formula & symmetry & case & theory & remark & result & observed \\
\hline
GaTeH & P1 & - & rMS-RPBEl & - & calculated bandgap energy 1.5 eV & - \\
orthorhombic BaAs2InS4 & I222, orthorhombic & using the BaAu2InS4 cell parameters & r2SCAN+SOC & - & calculated bandgap energy 0.0 eV & - \\
tetragonal GaZnCd4 & P4/mmm, tetragonal & - & r2SCAN & doubtful: two programs disagree under PBEsol & atomic volume 20 Å³ per atom & - \\
monoclinic NbMnSc2O7 & Cm, monoclinic & - & PBEsol & - & Hill shear modulus 44.04 GPa; modulus of elasticity (Hill average) 117.5 GPa; highest spin magnetic moment among all atomic sites 3.071 Bohr magnetons; νH 0.334; polycrystalline longitudinal sound velocity 6.666 km s⁻¹; shear sound speed (polycrystalline) 3.330 km s⁻¹ & - \\
tetragonal InPt2Ti2Sb & I-42d, tetragonal & - & r2SCAN & - & atomic volume 20 Å³ per atom & - \\
A15 molybdenum & - & - & PET-OMAD-S (machine-learned potential) & - & atomic volume 16 Å³ per atom & Mo (Im-3m): volume = 15.57 Å³/atom (diffraction) \\
cubic Rb2SCl6 & Fm-3m, cubic & - & PET-MAD-S 1.6 (machine-learned potential) & - & atomic volume 27 Å³ per atom & - \\
rhombohedral CoV3Hf2 & R-3m, rhombohedral & uniaxial [11-20] strain of -1% & HSE06 & - & N(E) within ~0.2 eV of EF 0.288 states/eV per atom; total energy per atom referenced to zero strain 0.781 meV per atom; uniaxial tensile stress (negative in compression) -1.595 GPa & - \\
rhombohedral ZrBi2CaO6 & R3, rhombohedral & at 6 GPa & r2SCAN & - & a-axis length 5.859 Å; lattice constant c 14.26 Å; ρ 7.581 g/cc; mean nearest-neighbor separation 2.150 Å; shortest center-to-vertex distance in the Zr coordination polyhedron 2.039 Å; longest Zr–neighbour distance in the first coordination sphere 2.168 Å & - \\
rhombohedral calcium hafnium oxide & R-3, rhombohedral & - & LDA & - & mean electronic dielectric constant ε∞ 3.985; mean long-wavelength refractive index 1.996; signed birefringence (nε − nω) -0.114 & - \\
monoclinic Au6Rb2Se3S & Cm, monoclinic & - & PBEsol & without LO-TO splitting & top zone-centre optical mode 336 cm⁻¹ & - \\
CdSbO2Cl & P21/m & - & r2SCAN & - & atomic volume 18 Å³ per atom & - \\
Ta3Ru & Fm-3m & - & WC & - & calculated bandgap energy 0.0 eV & - \\
Nb3Rh & Fm-3m & - & PBEsol & - & atomic volume 16 Å³ per atom & Nb3Rh (Pm-3n): volume = 16.73 Å³/atom (diffraction) \\
monoclinic Sn3S4Se2 & C2/m, monoclinic & [010] axis strained by -4.5%, remaining dimensions unchanged & rVV10 & - & calculated bandgap energy 0.3 eV & - \\
tetragonal Zn2SeS & P-4m2, tetragonal & - & r2SCAN & - & atomic volume 21 Å³ per atom & - \\